Computed values

## FePd₃Cu (Cmcm)
EAM (force field) results
shear modulus (Hill average): 48.75 GPa
Young's modulus (Hill average): 133.4 GPa
Poisson's ratio (Hill average): 0.368
longitudinal speed of sound in a polycrystal: 4.687 km/s
transverse speed of sound in a polycrystal: 2.139 km/s
elastic Debye temperature: 300.2 K

## AgCuTeO₄ (I4̄)
PBEsol results
volume: 15 Å³ per atom

## Co2WSi2 (I4/mmm)
PBEsol results
lattice constant a: 3.518 Å
lattice constant c: 9.831 Å
density: 9.768 g/cm³
mean distance to the nearest neighbour: 2.303 Å

## BaGaBO₄ (Pnma), on the lattice of PbGaBO4
PBEsol results
computed smallest direct gap: 3.563 eV

## NaZnAs (P63/mmc)
r2SCAN results
volume: 22 Å³ per atom

## C4H10N2O4 (Pccn), +1% biaxial strain in the (010) plane
r²SCAN+D3(BJ)-ATM results
electron effective mass: 2.91 electron masses

## dichromium boride (Cr₂B) (I4/mcm), +1% biaxial strain in the (001) plane
MACE-MPA-0 (machine-learned potential) results
volume: 10 Å³ per atom
measured: unstrained Cr2B (I4/mcm): volume = 9.67 Å³/atom (diffraction)

## Ag₃Cu₃Ga₂ (Pmmm)
BEEF-vdW results
volume: 16 Å³ per atom